DFT results

CoMnSe2 in Cm by DFT (r2SCAN) -> calculated band gap E_g 0.00 eV
Co4NiPt in #174 by DFT (r2SCAN) -> largest local moment 2.02 μ_B, magnetization 1.44 T, absolute spin polarisation at the Fermi level 58 %, energy of the lowest non-ferromagnetic order relative to the ferromagnetic state 147 meV per magnetic atom
VSb2O6(OH) in P-1 by r2SCAN+U -> E_f -1.73 eV/atom
NiCoO2 in #166 by DFT (r2SCAN) -> E_f -1.12 eV/atom
Cs3Mo2Cl9 in #160 by r2SCAN+rVV10 -> average volume per atom 28.4 A^3/atom [expt.: Cs3Mo2Cl9 (P63/mmc): volume = 29.37 Å³/atom (diffraction)]
LaRhAs in #109 by DFT (r2SCAN) -> crystal density 7.96 g/cm³, crystal binding energy relative to isolated atoms 5.37 eV/atom, density of states at the Fermi level 0.49 per eV per atom
Rb3AuC4 in R-3m by DD-r2SCANH with spin-orbit coupling -> minimum direct energy gap less the fundamental gap with the dielectric-dependent hybrid DD-r²SCANH 0.06 eV
Cs4Au3I13 in #204 by r2SCAN+rVV10 -> crystal density 5.32 g/cm³, crystal binding energy relative to isolated atoms 2.47 eV/atom
LiGa2Br6Cl in #4 by r2SCAN+rVV10 -> net spin moment 0.00 μB per atom
KLu2F7 in #65 by DFT (PBE) -> E_f -3.81 eV/atom
Rb2PaTaO6 in #225 by r2SCAN+U -> E_f -3.19 eV/atom
Rb2SiTe3 in #12 by DFT (r2SCAN) -> E_f -0.81 eV/atom
CsTlY2S4 in P2/m by HSEsol -> calculated band gap E_g 2.40 eV
tetragonal Ag2HgI4 by hybrid DFT (HSE06) -> calculated E_g (direct) 2.20 eV [expt.: Ag2HgI4 (I-4): band gap = 2.45 eV (nanostructure, diffuse reflectance)]
Cs7Au5O2 in #71 by r2SCAN+rVV10 -> net spin moment 0.00 μB per atom
La2LuMnO6 in P21/c by DFT (PBE) -> largest local moment 3.16 μ_B, magnetization 0.00 T, energy of the lowest non-ferromagnetic order relative to the ferromagnetic state -3 meV per magnetic atom
BaSnS3 in Pnma by r2SCAN+rVV10 -> average volume per atom 24.4 A^3/atom
Ba3SiO3 in P42/mcm by DFT (r2SCAN) -> E_f -2.48 eV/atom
K3Fe2ScO6 in #164 by the learned potential PET-OMATPES, at its own relaxed structure and not DFT's -> volume after relaxation with a machine learning potential 17.00 A^3/atom, MLFF-predicted E_form after MLFF relaxation -1.988 eV/atom, MLIP energy above competing phases (MLIP-relaxed structures) 164 meV/atom
Rb2Pd3Se4 in #69 by r2SCAN+rVV10 -> crystal density 5.65 g/cm³, decomposition energy (negative if stable) -57 meV/atom, crystal binding energy relative to isolated atoms 3.68 eV/atom
BeBC in #164 by DFT (PBE) -> average volume per atom 6.6 A^3/atom
Pd2HgGe in #63 by DFT (r2SCAN) -> average volume per atom 16.8 A^3/atom
CePtAl4Ge2 in #166 by DFT (r2SCAN) -> net spin moment 0.00 μB per atom
KAcSn2O6 in #123 by r2SCAN+rVV10 -> average volume per atom 13.6 A^3/atom